Simulation summary

Formula & Space group & Case & Functional & Remark & Result & observed \\
\hline
Ag$_5$H$_4$F & C2/m & at the lattice parameters of Na$_5$H$_4$F & r2SCAN+D4 & - & theoretical energy gap 0.00 eV & - \\
GaAl$_3$P$_3$Sb & Amm2 & at the lattice parameters of GaAl$_3$P$_3$As & N12-SX & - & theoretical smallest direct gap 1.055 eV & - \\
Ca2MgPd2 & Immm & +2.4% biaxial strain in the (001) plane & r2SCAN+D3(BJ)-ATM & - & DOS within ~0.2 eV of E$_F$ 0.404 states/eV per atom; strain energy E$_s$ 9.207 meV/atom; avg. in-plane stress (+ = tension) 2.721 GPa & - \\
PtN$_2$O$_2$ & R-3m & - & rev-vdW-DF2 & - & electron band mass 2.92 mₑ & - \\
Ag$_4$IClBr$_2$ & I-4 & - & r2SCAN & - & elastic stiffness constant C$_{13}$ 30.87 GPa; elastic stiffness constant C$_{33}$ 32.39 GPa; elastic stiffness constant C$_{44}$ 4.41 GPa; Hill-averaged Poisson ratio 0.459; isotropic aggregate V$_P$ 2.636 km/s; polycrystalline transverse sound velocity 0.727 km/s & - \\
Fr$_6$Se$_2$IBr & P-6m2 & - & AM05 & - & electron band mass 0.30 mₑ & - \\
bismuth niobate & I4$_1$/a & - & PBEsol & - & harmonic mean of the directional hole effective masses 1.259 mₑ & - \\
zinc sulfide & P3m1 & +2% biaxial strain parallel to (10-10), zero out-of-plane strain & r2SCAN & - & strain energy E$_s$ 8.641 meV/atom; avg. in-plane stress (+ = tension) 3.385 GPa & - \\
Al$_4$NP$_2$As & P-4m2 & - & r2SCAN & - & E$_{form}$ -0.73 eV per atom & - \\
Ga4Al3P7 & R3m & - & PBEsol & - & E$_{form}$ -0.48 eV per atom & - \\
indium phosphate & Cmmm & [010]–[100] shear strain: +3.6% & PBEsol & without LO-TO splitting & highest optical phonon frequency at Γ 844 1/cm & - \\
Hg$_6$S$_3$Se$_2$Te & P3m1 & - & Stillinger-Weber (force field) & - & average volume per atom 27.3 Å3/atom & - \\
HfNb & P21/m & - & SCAN+rVV10 & - & average volume per atom 19.4 Å3/atom & - \\
HgPb2Sn2Te5 & Imm2 & - & PET-OMAD-S (machine-learned potential) & - & E$_{form}$ -0.27 eV per atom & - \\
Zr6C & P-31m & - & HSE06 & - & DOS within ~0.4 eV of E$_F$ 0.615 states/eV per atom & - \\
graphite (C) & P63/mmc & +2% uniaxial strain along [1-100], other dimensions held & r2SCAN+rVV10 & - & average nearest-neighbor distance 1.426 Å; minimum first-shell distance around C 1.426 Å; distance from C to its farthest first-shell neighbor 1.443 Å & - \\
BaIr2Ru & R3m & - & WC & doubtful: it includes the strain energy of another functional's geometry & E$_{form}$ 0.18 eV per atom & - \\
PbGeTe$_4$ & I422 & (001) in-plane biaxial strain of +1% & r2SCAN & without LO-TO splitting & highest optical phonon frequency at Γ 175 1/cm & - \\
Sc2Ti2SiGe & Imma & - & HSE06 & - & DOS within ~0.4 eV of E$_F$ 0.563 states/eV per atom; Voigt–Reuss–Hill shear modulus 65.29 GPa; E$_{VRH}$ 163.5 GPa; highest Γ-point phonon frequency of the simulation cell 333.4 1/cm; mixing energy relative to ScTiSi and ScTiGe in the P4/nmm structure 0.424 meV/atom; Hill-averaged Poisson ratio 0.252 & - \\
ZrVI$_6$ & P-31m & pressurized to 8 GPa & r2SCAN+D3(BJ) & not the ground state & average volume per atom 29.3 Å3/atom & - \\
NaIrF$_6$ & R-3 & +3% uniaxial deformation along [1-100], cell otherwise fixed & r2SCAN & doubtful: the cells may be in different spin or electronic states, so their differences needn't come from the stated change & minimum optical phonon frequency ω$_{min}$ at the Γ point (imaginary modes negative) 76.43 1/cm & - \\
NaTi2BiO6 & R3 & - & OFR2 & - & theoretical energy gap 2.86 eV & Bi0.5Na0.5TiO3 (rhombohedral perovskite, R3c): band gap 3.3 eV \\
LaZr$_3$ & Pmm2 & - & LDA (VWN) & - & theoretical energy gap 0.00 eV & - \\
YPb & Cmcm & - & SevenNet-l3i5 (machine-learned potential) & - & average volume per atom 29.8 Å3/atom & - \\
SnGeO$_2$ & P4/nmm & ε_[100] = +2%, uniaxial & r2SCAN+rVV10 & - & average volume per atom 15.4 Å3/atom & - \\
Ag$_2$CdSiTe$_4$ & I-42m & - & PET-OMAD-S (machine-learned potential) & - & E$_{form}$ -0.10 eV per atom & - \\
NiPtBr6 & R-3 & - & PBEsol & not the ground state & minimum optical phonon frequency ω$_{min}$ at the Γ point (imaginary modes negative) 48.39 1/cm & - \\
Cd$_3$BeSeTe$_3$ & R3m & - & r2SCAN+D3(BJ) & - & electron band mass 0.12 mₑ & - \\
Ti$_8$Zn$_3$Pt & C2/m & - & PBEsol & - & DOS within ~0.4 eV of E$_F$ 0.813 states/eV per atom; Voigt–Reuss–Hill shear modulus 52.68 GPa; E$_{VRH}$ 140.0 GPa; highest Γ-point phonon frequency of the simulation cell 299.8 1/cm; mixing energy relative to Ti$_2$Pt and Ti$_2$Zn in the I4/mmm structure -2.784 meV/atom; Hill-averaged Poisson ratio 0.328 & - \\
Ba$_2$SrIn & P4mm & - & HSEsol+SOC & - & theoretical energy gap 0.00 eV & - \\
AgCu$_2$SbTe$_4$ & I-42m & - & SevenNet-l3i5 (machine-learned potential) & - & elastic stiffness constant C$_{44}$ 13.41 GPa; Hill-averaged Poisson ratio 0.384; isotropic aggregate V$_P$ 3.125 km/s; polycrystalline transverse sound velocity 1.357 km/s; elastic Debye temperature θ$_D$ 146.2 K & - \\
ScAu2Sb & P4/mmm & - & PBEsol & - & D$_{calc}$ 12.12 g/cm3; lattice constant a 4.149 Å; unit-cell edge length c 4.463 Å; avg. NN distance at the Au site (12 neighbors) 3.009 Å & - \\